First-principles data

| Compound | Space group | Case | Functional | Remark | Result | lab value |
|---|---|---|---|---|---|---|
| triclinic GeLi2O4Rb2 | No. 2 | at 300 K | r2SCAN meta-GGA | - | cubic forces at classical thermal displacements percent of harmonic 20; four phonon percent of heat carrying phonons scattering 16; tunnelling percent of conductivity 24 | - |
| monoclinic Ca2Se6Tl3U | No. 12 | at 300 K | r2SCAN+rVV10 | - | lattice thermal conductivity 0.90 W/(m K); isotopically pure lattice thermal conductivity 0.90 W/(m K); lattice thermal conductivity in 100 nm grains 0.65 W/(m K); lattice thermal diffusivity 0.65 mm²/s; isochoric heat capacity 1.39 MJ/(m³ K); heat capacity weighted anharmonic linewidth percent of frequency 3.5 | - |
| orthorhombic BaGd2S4 | No. 62 | at 600 K | r2SCAN+rVV10 | - | lattice thermal conductivity 1.6 W/(m K); isotopically pure lattice thermal conductivity 1.6 W/(m K); lattice thermal conductivity in 100 nm grains 1.3 W/(m K); lattice thermal diffusivity 1.0 mm²/s; isochoric heat capacity 1.57 MJ/(m³ K); heat capacity weighted anharmonic linewidth percent of frequency 3.9 | - |
| monoclinic O2V | No. 12 | at 300 K | r2SCAN+U | - | frequency below which heat is carried (50%) 106 cm-1; frequency below which heat is carried (90%) 279 cm-1 | - |
| La2P3N7 | C2/c | at 600 K | r2SCAN meta-GGA | - | cubic forces at classical thermal displacements percent of harmonic 17; four phonon percent of heat carrying phonons scattering 5; tunnelling percent of conductivity 9 | - |
| triclinic Bi2Ca2O5 | No. 2 | n-type conduction | HSE06 hybrid DFT | - | highest power factor over relaxation time (300 K) 5.4 ×10¹⁰ W/(m K² s); highest power factor over relaxation time (600 K) 5.2 ×10¹⁰ W/(m K² s); highest power factor over relaxation time (900 K) 4.7 ×10¹⁰ W/(m K² s) | - |
| rhombohedral Cd4Se5Zn | No. 160 | - | HSE06 with spin–orbit coupling | - | undoped Seebeck coefficient (900 K) -640 μV/K | - |
| Ca5TeSe4 | I4/m | at 300 K | r2SCAN+rVV10 | - | lattice thermal conductivity (a) 7.8 W/(m K); lattice thermal conductivity (b) 7.8 W/(m K); lattice thermal conductivity (c) 9.1 W/(m K) | - |
| In4AsP3 | P-43m | at 600 K | r2SCAN+rVV10 | - | lattice thermal conductivity 15 W/(m K); isotopically pure lattice thermal conductivity 15 W/(m K); lattice thermal conductivity in 100 nm grains 5.5 W/(m K); lattice thermal diffusivity 9.9 mm²/s; isochoric heat capacity 1.55 MJ/(m³ K); heat capacity weighted anharmonic linewidth percent of frequency 1.6 | - |
| Al4Sb3As | P-43m | at 600 K | r2SCAN+rVV10 | - | lattice thermal conductivity 18 W/(m K); isotopically pure lattice thermal conductivity 18 W/(m K); lattice thermal conductivity in 100 nm grains 7.8 W/(m K); lattice thermal diffusivity 12 mm²/s; isochoric heat capacity 1.47 MJ/(m³ K); heat capacity weighted anharmonic linewidth percent of frequency 0.78 | - |
| RbMgBO3 | P213 | electrons | HSE06 with spin–orbit coupling | - | Seebeck coefficient at 900 K (doping 1e+18 per cm³) -548 μV/K; Seebeck coefficient at 900 K (doping 1e+19 per cm³) -351 μV/K; Seebeck coefficient at 900 K (doping 1e+20 per cm³) -167 μV/K | - |
| tetragonal AlBS4Zn | No. 82 | n-type conduction | r2SCAN with spin–orbit coupling | - | Seebeck coefficient at 900 K (doping 1e+18 per cm³) -657 μV/K; Seebeck coefficient at 900 K (doping 1e+19 per cm³) -460 μV/K; Seebeck coefficient at 900 K (doping 1e+20 per cm³) -275 μV/K; Seebeck coefficient at 900 K (doping 1e+21 per cm³) -122 μV/K | - |
| β-GaO(OH) | Pmn21 | - | r2SCAN meta-GGA | - | isochoric specific heat at 298 K 0.563 J/(g K) | - |
| RbFe(SeO3)(SeO4) | R-3m | - | r2SCAN+U | - | volume 16 Å³ per atom | volume 15.41 Å³/atom (diffraction) |
| triclinic GaSSe | No. 1 | - | r2SCAN and r2SCAN+rVV10 | signs depend on the cell's orientation | electrons' part of the Pockels coefficient (r22) -1.49 pm/V; electrons' part of the Pockels coefficient (r13) 2.50 pm/V; electrons' part of the Pockels coefficient (r43) -2.40 pm/V; electrons' part of the Pockels coefficient (r11) -5.13 pm/V; electrons' part of the Pockels coefficient (r23) 1.16 pm/V; electrons' part of the Pockels coefficient (r62) -2.15 pm/V | - |
| hexagonal AlCOSc | No. 186 | n-type conduction | HSE06 with spin–orbit coupling | - | Seebeck coefficient at 900 K (doping 1e+18 per cm³) -738 μV/K; Seebeck coefficient at 900 K (doping 1e+19 per cm³) -539 μV/K; Seebeck coefficient at 900 K (doping 1e+20 per cm³) -343 μV/K; Seebeck coefficient at 900 K (doping 1e+21 per cm³) -162 μV/K | - |
| monoclinic O6Si2Ti | No. 15 | - | r2SCAN meta-GGA | - | vibrational free energy (50 K) 96 meV/atom; vibrational free energy (100 K) 95 meV/atom; vibrational free energy (200 K) 90 meV/atom; vibrational free energy (298 K) 78 meV/atom; vibrational free energy (600 K) 14 meV/atom; vibrational free energy (1000 K) -122 meV/atom | - |
| olivine-type GeMg2Se4 | - | at 600 K | r2SCAN meta-GGA | - | cubic forces at classical thermal displacements percent of harmonic 26; four phonon percent of heat carrying phonons scattering 11; tunnelling percent of conductivity 21 | - |
| C3BiH9 | P-1 | - | r2SCAN+rVV10 | - | mean on site force constant (C) 676 N/m; mean on site force constant (Bi) 237 N/m; mean on site force constant (H) 217 N/m | - |
| trigonal CdTe2Zn | No. 156 | - | r2SCAN+rVV10 | - | mean phonon frequency (Cd) 100 cm-1; mean phonon frequency (Zn) 128 cm-1; mean phonon frequency (Te) 111 cm-1 | - |
| monoclinic Li2O3Pb | No. 15 | - | r2SCAN meta-GGA | - | strongest infrared line 353 cm-1; strongest infrared line's intensity 531 km/mol; total infrared intensity 3967 km/mol; highest polar longitudinal frequency 592 cm-1 | - |
| ScZrN | P-6m2 | - | r2SCAN meta-GGA | - | nearest neighbours (Sc–N) 2.17 Å; nearest neighbours (Zr–N) 2.32 Å; nearest neighbours (Zr–Zr) 3.19 Å | - |
| CaLaGaO4 | Pnma | - | r2SCAN meta-GGA | - | mean linear thermal expansion at 300 K 6.5 ppm/K; mean linear thermal expansion from 300 to 1000 K 7.7 ppm/K; fully quasi harmonic thermal expansion at 300 K 6.7 ppm/K; mean Gruneisen parameter at 300 K 1.01; thermal pressure at 300 K 2.2 MPa/K; zero point swelling 0.62 % of volume | - |
| tetragonal Ag2CdGeO4 | No. 82 | - | r2SCAN with spin–orbit coupling | The undoped crystal's own electrons and holes change the coefficient by 10 μV/K or more up to 10²⁰ per cm³ at 300 K, up to 10²⁰ at 600 K and up to 10²¹ at 900 K, and the second set's often at heavier doping and lower temperature too. Those values, of which some even have their sign reversed, hang on the overlap, and on giving electrons and holes the same relaxation time. r2SCAN can close a real gap. HSE06 gives these bands a gap of 0.83 eV | undoped conductivity over relaxation time (a, 300 K) 4.0 ×10¹⁸ per Ω m s; undoped conductivity over relaxation time (a, 600 K) 6.3 ×10¹⁸ per Ω m s; undoped conductivity over relaxation time (a, 900 K) 9.4 ×10¹⁸ per Ω m s; undoped conductivity over relaxation time (c, 300 K) 3.0 ×10¹⁸ per Ω m s; undoped conductivity over relaxation time (c, 600 K) 4.8 ×10¹⁸ per Ω m s; undoped conductivity over relaxation time (c, 900 K) 7.3 ×10¹⁸ per Ω m s | - |
| SrMg3TiN4 | Cm | at 300 K | r2SCAN meta-GGA | - | lattice thermal conductivity 8.9 W/(m K); isotopically pure lattice thermal conductivity 9.1 W/(m K); lattice thermal conductivity in 100 nm grains 6.0 W/(m K); lattice thermal diffusivity 3.8 mm²/s; isochoric heat capacity 2.32 MJ/(m³ K); heat capacity weighted anharmonic linewidth percent of frequency 1.1 | - |
| wurtzstannite Cu2S4SnZn | - | 2p3/2 core orbital of zinc | HSE06 hybrid DFT | - | binding energy from the valence band top 1018.80 eV | - |
| tetragonal Ge2P2Sr | No. 105 | at 600 K | r2SCAN meta-GGA | - | lattice thermal conductivity (a) 0.84 W/(m K); lattice thermal conductivity (b) 0.84 W/(m K); lattice thermal conductivity (c) 0.78 W/(m K) | - |
| Mg2VO3 | Immm | at 600 K | r2SCAN+U | - | frequency below which heat is carried (50%) 139 cm-1; frequency below which heat is carried (90%) 325 cm-1 | - |
| monoclinic Ge2IrYb2 | No. 12 | - | r2SCAN meta-GGA | - | calculated band gap with spin-orbit coupling 0.00 eV | - |
| orthorhombic Ba4Se3Te | No. 47 | - | r2SCAN and r2SCAN+rVV10 | - | highest polar longitudinal frequency 169 cm-1 | - |
| AgScSnS4 | Imma | - | HSE06 with spin–orbit coupling | - | undoped conductivity over relaxation time (600 K) 0.00074 ×10¹⁸ per Ω m s; undoped conductivity over relaxation time (900 K) 0.026 ×10¹⁸ per Ω m s | - |
| orthorhombic Al4CO4 | No. 36 | - | r2SCAN meta-GGA | - | largest shear thickness coupling k2 2.1 %; largest clamped film e31f 0.46 C/m²; largest harvesting figure 3.9 GPa | - |